Computed values

PET-OMat-S (machine-learned potential) gives NaSb (space group P4/mmm, #123) an average volume per atom of 26 Å³/atom. Measurements on NaSb (P21/c) find a volume of 29.80 Å³/atom (diffraction).

PBE gives InGaSeTe (space group Fmmm) a softest optical mode frequency at q = 0 (negative if unstable) of -31.69 cm^-1.

PBEsol gives In2GaAs2Sb (space group P3m1, #156) (shear strain of +3.6% between the [1-100] and [0001] directions) a mean nearest-neighbour distance of 2.583 Å, a smallest first-neighbour distance of arsenic of 2.469 Å and a longest As–X distance (X = first-shell neighbor) of 2.644 Å.

PBE gives TaTiCo6Al4 (space group Pmm2, #25) a lattice parameter a of 2.948 Å, a b lattice parameter of 5.821 Å, a unit-cell parameter c of 8.739 Å, a density of 7.645 g/cm^3, a mean nearest-neighbour distance of 2.521 Å and a smallest first-neighbour distance of tantalum of 2.533 Å.

PW91 predicts that Sr2TiNbO6 (space group P4/mmm, #123) (remark: doubtful: it includes the strain energy of another functional's geometry) has a formation energy of -3.1 eV/atom.

PBE predicts that NiAgIn3 (space group P3m1, #156) (+1% equibiaxial strain in (10-10), other strain components zero) has an average DOS within approximately ±0.2 eV of the Fermi level of 0.299 states/eV per atom, a strain energy E_s of 1.899 meV per atom and an average in-plane stress (σ_xx + σ_yy)/2 (tensile > 0) of 1.476 GPa.

MACE-MPA-0 (machine-learned potential) predicts that Nb5MoN6 (space group P-6m2) (+1.6% biaxial strain in the (0001) plane) has a strain energy E_s of 12.74 meV per atom and an average in-plane stress (σ_xx + σ_yy)/2 (tensile > 0) of 11.57 GPa.

PET-MAD-S 1.6 (machine-learned potential) gives Ga7P6As (space group R3m, #160) a bulk elastic modulus of 76 GPa.